Calculated properties

## ScTaMo2 [P2/m]
DFT (LDA) results
calculated electronic band gap: 0.00 eV

## rutile titanium dioxide, under biaxial strain of +1% in the (001) plane
GW (G₀W₀@PBE) results
calculated electronic band gap: 3.29 eV
measured: unstrained TiO2 (rutile, P42/mnm): band gap 3.0 eV

## tetragonal ordered GaSb0.5As0.5 [P-4m2]
HSE06@PBE results
calculated electronic band gap: 0.90 eV
measured: GaSb0.5As0.5 (alloy, F-43m): band gap 0.81 eV

## tetragonal Sr2AgGaO4 [P4/mmm], applied [110]–[001] shear of +4.5%
DFT-PBEsol results
calculated electronic band gap: 1.33 eV

## orthorhombic ordered W0.5Mo0.5O3 [Amm2], external pressure of 6 GPa
GW (G₀W₀@PBE) results
calculated electronic band gap: 2.33 eV

## MoWSe6 [P4mm]
HSEsol results
calculated electronic band gap: 0.00 eV

## monoclinic FeCrB7C [Pm]
DFT-PBE results
calculated electronic band gap: 0.00 eV

## hexagonal Cd4As2Se [P-6m2]
DFT (LDA) results
calculated electronic band gap: 0.00 eV

## monoclinic In2O3 (indium oxide) [C2/m]
DFT (LDA) results
calculated electronic band gap: 0.60 eV
measured: In2O3 (Ia-3): band gap 2.6 eV (298 K, indirect)

## monoclinic ordered Hf0.5Zr0.5Se2 [P2_1/c]
DFT-PBE results
calculated electronic band gap: 0.00 eV

## GeTiO4 [P312], -1% biaxial strain in the (0001) plane
HSEsol results
calculated electronic band gap: 5.66 eV

## CaSrTi2O6 [P4mm]
DFT-PBE results
calculated electronic band gap: 1.79 eV

## pyrochlore Lu2Ti2O7 [Fd-3m], at 4 GPa
HSE03 results
calculated electronic band gap: 3.98 eV

## Al9PtNi2 [P4/mmm]
DFT-PBE results
calculated electronic band gap: 0.00 eV

## monoclinic IrPtNi2Si4 [Pm], under biaxial strain of +2.4% in the (100) plane
DFT-PBEsol results
calculated electronic band gap: 0.00 eV

## monoclinic HfTiTa2Si8 [Pm], under biaxial strain of -3.6% in the (001) plane
DFT-PBE results
calculated electronic band gap: 0.00 eV

## L10 NiPd [P4/mmm]
DFT-PBEsol results
calculated electronic band gap: 0.00 eV

## trigonal CdZnSSe [P3m1], -3.6% axial strain in the [0001] direction
HSE06@PBE results
calculated electronic band gap: 2.40 eV
measured: Cd0.5Zn0.5S0.5Se0.5 (wurtzite, P63mc): band gap 2.43 eV (film, 300 K, optical transmission)

## hexagonal In2GaAlS6 [P-6m2], external pressure of 0.5 GPa
HSE06@PBE results
calculated electronic band gap: 1.07 eV

## scheelite-type yttrium orthovanadate
GW (G₀W₀@PBEsol) results
calculated electronic band gap: 4.76 eV
measured: YVO4 (I41/amd): band gap 3.5 eV

## wurtzite magnesium telluride
PBE0 results
calculated electronic band gap: 3.81 eV
measured: band gap 3.49 eV (β, wurtzite, direct)

## AlB2-type yttrium diboride, -1.5% axial strain in the [1-100] direction
rSCAN results
calculated electronic band gap: 0.00 eV
measured: unstrained YB2 (P6/mmm): band gap 0 eV (metallic, no gap)

## trigonal Ba2SbNbTe6 [P-3m1]
hybrid DFT (HSE06) results
calculated electronic band gap: 0.00 eV

## monoclinic Zr3S2Se2Te2 [C2/m]
DFT-PBEsol results
calculated electronic band gap: 0.00 eV

## monoclinic PtIrGeSi [Pm]
DFT-PBE results
calculated electronic band gap: 0.00 eV

## rhombohedral Ti7C3N4 [R3m], under biaxial strain of -0.75% in the (11-20) plane
DFT (r2SCAN) results
calculated electronic band gap: 0.00 eV

## Ag3AsSe3 [R3c], +2.25% biaxial strain in the (0001) plane
PBE0 results
calculated electronic band gap: 1.91 eV

## cubic LiAlCo4Se8 [F-43m]
DFT (r2SCAN) results
calculated electronic band gap: 0.73 eV

## orthorhombic ordered Zr0.25Ti0.75O2 [Cmmm]
DFT-PBE results
calculated electronic band gap: 2.01 eV

## AlN (aluminum nitride), under biaxial strain of -1.6% in the (0001) plane
DFT (LDA) results
calculated electronic band gap: 4.73 eV
measured: unstrained AlN (wurtzite, P63mc): band gap 6.1 eV (single crystal, 1.7 K, optical reflectance plus estimated exciton binding energy)

## Cu (copper), +1% axial strain in the [111] direction
DFT (r2SCAN) results
calculated electronic band gap: 0.00 eV
measured: unstrained Cu (Fm-3m): band gap 0 eV (a metal, no gap)

## W4SSe7 [Pm], +1.2% shear strain between [010] and [001]
HSE06@PBE results
calculated electronic band gap: 1.26 eV